Simulation summary

AgAuGa2Se4 (P2/m) was studied in r²SCAN, where its calculated band gap equals 2.34 eV.

Ti2WPt (Fm-3m) was studied in LDA, where its mean Fermi velocity equals 3.786 10⁵ m/s.

RaCd2As2 (P-3m1) was studied in HISS, where its mean electron effective mass equals 0.07 m_e.

Within LDA, VIr3 (Pm-3m) (at 9 GPa) is found to have a volume of 13.1 Å³/atom. Measurements on VIr3 (Pm-3m) at ambient pressure find a volume of 13.85 Å³/atom (diffraction).

WN2 (Fd-3m) (+1.2% biaxial strain in the (001) plane) was studied in GGA-PBEsol, where its lowest optical phonon at the zone centre (negative if imaginary) equals 93.09 cm⁻¹, its mean lattice thermal conductivity at 300 K equals 4.999 W/(m K), its lattice thermal conductivity across the c axis at 300 K equals 5.155 W/(m K), its lattice thermal conductivity along the c axis at 300 K equals 4.686 W/(m K) and its mean lattice thermal conductivity at 300 K with a single isotope of each element equals 5.006 W/(m K).

Mg2ZrN2 (P-3m1) was studied in PET-OMAD-S (machine-learned potential), where its lowest optical phonon at the zone centre (negative if imaginary) equals 171.4 cm⁻¹.

Mg3CdAs8 (C222) was studied in GLLB-SC, where its hole mass (harmonic mean over directions) equals 0.315 m_e.

Within HSE06, SrMgZn2Ga2 (P-3m1) is found to have a density of states within about 0.2 eV of the Fermi level of 0.314 states/eV per atom.

Li2O (P42/mnm) (+1% biaxial strain in the (001) plane) was studied in TASK, where its calculated band gap equals 5.56 eV. Measurements on unstrained Li2O (Fm-3m) find an optical gap of 6.6 eV (optical absorption).

Within vdW-DF2, L12 TiIr3 (Pm-3m) (at 5 GPa) is found to have a lowest optical phonon at the zone centre (negative if imaginary) of 107.4 cm⁻¹.

Within r²SCAN, SrNi2In3 (P6/mmm) is found to have a resistivity times mean free path, ρλ (along c) of 9.768 10⁻¹⁶ Ω m².

Ge3SSe5 (P3m1) was studied in r²SCAN+D3(BJ), where its volume equals 22.3 Å³/atom.

Within r²SCAN, Hf2V3Co (R-3m) (-1% uniaxial strain along [11-20]) (remark: without LO-TO splitting) is found to have a highest zone-center phonon frequency of 329 cm-1.

Hf2PtPd (P4/mmm) was studied in LDA, where its calculated band gap equals 0.00 eV.

Within r²SCAN+rVV10, VFeF6 (R-3) is found to have a volume of 11.9 Å³/atom.

half-Heusler NaMgP was studied in M08-HX, where its calculated smallest direct gap equals 4.281 eV.

Within GGA-PBEsol, 2H-SiC (remark: without LO-TO splitting) is found to have a highest zone-center phonon frequency of 826 cm-1. When SiC (3C (zinc blende), F-43m) is measured, the highest zone-centre phonon is 797.5 cm⁻¹ (292 K, FTIR reflectance).

Within r²SCAN, CaZrSn2O7 (C2) is found to have a static dielectric constant of 11.4.

CdZn3Se3Te (Cm) was studied in optB86b-vdW (remark: doubtful: the gap is so narrow that the bands may be inverted), where its mean electron effective mass equals 0.06 m_e.

CsClF6 (R-3m) (-1% uniaxial strain along [11-20]) was studied in GGA-PBEsol, where its lowest optical phonon at the zone centre (negative if imaginary) equals 34.56 cm⁻¹, its mean electronic relative permittivity equals 2.333 and its long-wavelength refractive index (mean over directions) equals 1.528.

Within r²SCAN, Mg2SeTe (P4/mmm) is found to have a mean electron effective mass of 0.26 m_e.

Within GGA-PBEsol, Rh3Ga (P6_3/mmc) is found to have a volume of 13.6 Å³/atom.

TiRuAl4 (Amm2) was studied in rMS-RPBEl, where its volume equals 15.1 Å³/atom.

Ni4TiGe3 (Im-3m) was studied in r²SCAN+rVV10, where its volume equals 12.4 Å³/atom.